Computed values

crystal	symmetry	case	measured	functional	calculated E$_g$ (direct) [eV]
orthorhombic SrO$_3$	Aea2, orthorhombic	applied [100]–[010] shear of +1.5%	-	M11	10.21
half-Heusler TaRuSb	-	-	-	DD-RSH-CAM	2.317
tetragonal CO$_2$	I$\bar{4}$m2, tetragonal	-	-	MN12-SX	11.05
tetragonal BaAl$_2$Te$_4$	I422, tetragonal	-	-	B1WC	2.592
ZnCN2	I-42d	at 2 GPa	-	DFT-HSE06	5.326
trigonal B$_2$NP	P3m1, trigonal	-	-	DFT-HSE06	1.919
rhombohedral LaAlSb$_2$S$_6$	R3m, rhombohedral	-	-	rVV10	0.829
hexagonal NaCaP	P$\bar{6}$2m, hexagonal	-	-	HSE06@PBE	2.287
rhombohedral CsScTe$_2$	R$\bar{3}$m, rhombohedral	-	-	TASK	2.134
trigonal InAlP$_2$	P3m1, trigonal	+3% equibiaxial strain in (0001), other strain components zero	In0.5Al0.5P (zincblende random alloy, F-43m): smallest direct gap 2.6 eV (film, low-temperature optical absorption)	DFT (LDA)	1.289
trigonal Mg$_2$ZnAs$_2$	P3m1, trigonal	-1.5% equibiaxial strain in (0001)	-	HSE12s	1.763
hexagonal K$_2$HfH$_6$	P$\bar{6}$2m, hexagonal	-	-	DFT-HSE06	5.261
NaLi2YSb2	P-3m1	-	-	DFT-HSE06	1.302
InS	Pnnm	+1% biaxial strain in the (001) plane	unstrained InS (Pnnm): smallest direct gap 2.45 eV (single crystal, 290 K, electroreflectance)	DFT-HSE06	2.490
orthorhombic MgZrN$_2$	Pnma, orthorhombic	-	-	DFT-r2SCAN	1.837
cubic TiIrZnAl	F$\bar{4}$3m, cubic	-3% strain along the [111] axis, no transverse cell relaxation	-	DFT-HSE06	1.475